Calculations on SrLaCd$_2$Si$_2$ in Pmma with HSE06 yield a D(E) averaged from about 0.4 eV below to about 0.4 eV above E$_F$ of 0.445 states/eV per atom.
Calculations on Sn$_5$S$_2$Se$_2$Te in C2/m with r2SCAN yield a ΔE$_f$ of -0.3 eV/atom.
With r2SCAN+D3(BJ), we obtain for carbon diselenide in P4$_2$/mnm a V/N of 31 Å³/atom.
With r2SCAN+rVV10, we obtain for Ag$_5$Au$_3$ in P2/m a D(E) averaged from about 0.2 eV below to about 0.2 eV above E$_F$ of 0.243 states/eV per atom.
Calculations on Al$_5$Ga$_2$P$_6$As in R3m (at 1 GPa) with PBEsol yield a V/N of 20 Å³/atom.
Calculations on W$_2$Nb$_2$C$_3$ in C2/m with r2SCAN yield a ρ$_{calc}$ of 11.70 g/cm³, a nearest-neighbor distance averaged over all atoms of 2.146 angstrom, a cell length a of 10.15 angstrom, a cell parameter along the b axis of 3.095 angstrom, a c-axis lattice parameter of 5.387 angstrom and a conventional unit cell angle β of 98.48 deg.
Calculations on scheelite-type yttrium vanadate in I4$_1$/a (-4.5% uniaxial strain along [001]) with PBEsol yield a V/N of 11 Å³/atom. In the lab, unstrained YVO4 (I41/amd) shows a volume of 13.28 Å³/atom (diffraction).
Calculations on alpha-H<sub>2</sub>O<sub>4</sub>U with HSE06 yield a theoretical band gap of 3.9 eV.
Calculations on 1T-TiSe2 in P-3m1 (at 4 GPa, started as P-3c1) with RPA@r2SCAN yield an enthalpy relative to the R$\bar{3}$m phase of -91.13 meV per atom.
Calculations on CsMg$_2$Be$_2$As$_3$ in Pmmm with SevenNet-l3i5 (machine-learned potential) (remark: without LO-TO splitting) yield a highest phonon wavenumber at q = 0 (without LO–TO splitting) of 356 cm-1.
With MEAM (force field), we obtain for Cr8Co in I4/mmm a V/N of 12 Å³/atom.
Calculations on ScBiO$_3$ in Cc (+1.5% uniaxial strain along [001], other dimensions held) with B3PW91 yield a theoretical minimum direct band gap of 4.397 eV.
With EAM (force field), we obtain for TaPd$_{12}$ in Im$\bar{3}$ a V/N of 16 Å³/atom.
With HSE06+D3(BJ), we obtain for C$_{32}$H$_{30}$O$_8$S$_2$ in P$\bar{1}$ (at 0.5 GPa) (remark: doubtful: the cell isn't fully relaxed) a theoretical minimum direct band gap of 1.265 eV and a direction-averaged hole mass m$_h$ (harmonic mean) of 4.974 m0.
Calculations on Rb2Cd2AsBi in P4mm with HSE06 yield a theoretical minimum direct band gap of 0.387 eV.
With HSE06, we obtain for AgCuHgGeTe$_4$ in I$\bar{4}$ (+1.6% uniaxial strain along [110], other dimensions held) a theoretical minimum direct band gap of 0.165 eV.
Calculations on ZrPtS3Se in Pm with GW (G0W0@HSE06) yield an E$_{onset}$ (α = 10 μm⁻¹) of 2.342 eV, a reflectance at 589 nm of 34.23 %, an optical constant n at 589 nm of 3.810, a k (589 nm) of 0.186, an optical constant n at 193 nm of 2.403 and a k (193 nm) of 1.941.
Calculations on Ga$_2$ScAl$_3$N$_4$P$_2$ in Cm with HSE06 yield a cell length a of 17.69 angstrom, a cell parameter along the b axis of 3.460 angstrom, a c-axis lattice parameter of 5.619 angstrom, a ρ$_{calc}$ of 3.702 g/cm³, a nearest-neighbor distance averaged over all atoms of 2.002 angstrom and a conventional unit cell angle β of 91.02 deg.
With PBEsol+U, we obtain for dicesium cerium hexachloride in Fm$\bar{3}$m a lowest optical-branch frequency at the BZ center (negative for an imaginary mode) of 28.23 cm-1.
With r2SCAN, we obtain for CaPdSn2 in Cmcm (at 6 GPa) a V/N of 22 Å³/atom.
Calculations on C4N5S3 in P-1 with r2SCAN+rVV10 yield a V/N of 13 Å³/atom. Experimentally, C4N5S3 (P-1) has a volume of 13.91 Å³/atom (293 K, diffraction).
Calculations on WRe$_2$S$_4$Se$_2$ in P$\bar{6}$m2 with r2SCAN+D3(BJ) yield a V/N of 20 Å³/atom.
With r2SCAN, we obtain for Ti$_2$InN in P6$_3$/mmc (+1.6% biaxial strain in the (10-10) plane, other dimensions held) a nearest-neighbor distance averaged over all atoms of 2.333 angstrom, a minimum first-shell coordination distance d$_{min}$ of Ti of 2.103 angstrom and a maximum first-shell Ti–neighbour separation r$_{max}$ of 2.118 angstrom.
With sX-LDA, we obtain for CaSc2FeS6 in R-3 a maximum local spin moment of 4.248 μ_B.
Calculations on As1 Br1 Fe2 in R3m, no. 160 with SCAN (remark: not the ground state; doubtful: it includes the strain energy of another functional's geometry) yield a ΔE$_f$ of 0.2 eV/atom.
Calculations on Ti$_2$Ag in I4/mmm (-1.5% uniaxial strain along [001]) with EAM (force field) yield a V/N of 18 Å³/atom.
Calculations on CoSc$_2$O in R$\bar{3}$m (-2% uniaxial strain along [0001]) with PET-OMat-S (machine-learned potential) yield a V/N of 14 Å³/atom.
With r2SCAN+rVV10, we obtain for InAl$_3$STe$_5$ in Cm a theoretical minimum direct band gap of 1.147 eV.
Calculations on AgGe in P6/mmm with SCAN (remark: doubtful) yield a D(E) averaged from about 0.2 eV below to about 0.2 eV above E$_F$ of 0.443 states/eV per atom.
With PET-OMat-S (machine-learned potential), we obtain for Ge8Si7C in R3m (remark: without LO-TO splitting) a highest phonon wavenumber at q = 0 (without LO–TO splitting) of 611 cm-1.
With PBEsol, we obtain for FePt3Ni8 in P2/m (-1.5% biaxial strain in the (100) plane) a cell length a of 5.153 angstrom, a cell parameter along the b axis of 3.552 angstrom, a c-axis lattice parameter of 8.069 angstrom, a ρ$_{calc}$ of 13.30 g/cm³, a nearest-neighbor distance averaged over all atoms of 2.512 angstrom and a minimum first-shell coordination distance d$_{min}$ of Pt of 2.514 angstrom.
With HSE06, we obtain for Sr$_2$Mn$_2$OSe$_2$F$_2$ in I4/mmm (no spin) a theoretical band gap of 0.0 eV.